wurtzite GaP [No. 186] by PET-OMAD-S (machine-learned potential) -> volume 20.1 A^3/atom; vs experimental value: GaP (F-43m): volume 20.24 Å³/atom (diffraction)
PbHfO3 [R3m] by DFT-PBE -> volume 14.6 A^3/atom; vs experimental value: PbHfO3 (Pbam): volume 14.12 Å³/atom (diffraction)
HgZnS2 [R3m] by DFT-PBEsol (remark: doubtful) -> unit-cell parameter c 19.66 Å
HfSSe [No. 160], +2.4% axial strain in the [1-100] direction by r²SCAN+D3(BJ) -> average strain perpendicular to the loading direction -0.551 %
NbP [No. 109], -0.8% (100) biaxial strain by DFT-PBE -> computed band-gap energy 0.00 eV; vs experimental value: unstrained NbP (non-centrosymmetric tetragonal, I41md): band gap 0 eV (metallic, no gap)
HfVB2 [No. 31], +2.25% shear deformation between [001] and [010] by DFT (LDA) -> mean density of states in a window of roughly ±0.2 eV centred on E_F 0.414 states/eV per atom
MgBr2 [R-3m], on the lattice of MgCl2 by PBE+D3 -> computed minimum direct band gap 4.758 eV; vs experimental value: unstrained MgBr2 (P-3m1): band gap 8.2 eV
CuZn2O3 [No. 186] by DFT-PBE (remark: doubtful) -> mean density of states in a window of roughly ±0.4 eV centred on E_F 0.508 states/eV per atom
TaSi2 [No. 191] by MACE-MPA-0 (machine-learned potential) -> ΔE (vs. P6222 phase) 518.0 meV atom⁻¹
CaFeF4 [No. 140], +2.4% (001) biaxial strain by DFT-PBEsol -> largest atomic spin magnetic moment 3.638 μB, E_strain 6.887 meV atom⁻¹, mean biaxial stress (tension positive) 2.824 GPa
CdCu5 [P6/mmm] by PET-OMAD-S (machine-learned potential) -> stiffness matrix element C44 40.43 GPa, Poisson's ratio ν_H in the Hill approximation 0.327, longitudinal wave speed c_L in a polycrystal 4.567 km s⁻¹, polycrystalline transverse sound velocity 2.316 km s⁻¹, Debye temperature from elastic constants 324.3 K
FePtGe2 [P21], +2.4% biaxial strain in the (001) plane, other dimensions held by DFT-PBE -> net magnetic moment μ 0.00 μB/atom
CdSnS2 [No. 187] by optB88-vdW -> formation energy from the elements -0.46 eV per atom
SnGeSSe, 2D slab, in-plane strain: +1%, biaxial by PW91 (remark: doubtful) -> conduction band minimum below the vacuum level 3.93 eV
TiSiGe [C2/m], +2.4% biaxial strain in the (001) plane, other dimensions held by DFT (LDA) -> mean density of states in a window of roughly ±0.4 eV centred on E_F 0.356 states/eV per atom, E_strain 15.01 meV atom⁻¹, mean biaxial stress (tension positive) 6.490 GPa
NbVO5 [No. 8], under 16 GPa pressure by DFT-PBE -> direction-averaged hole mass m_h (harmonic mean) 1.825 m₀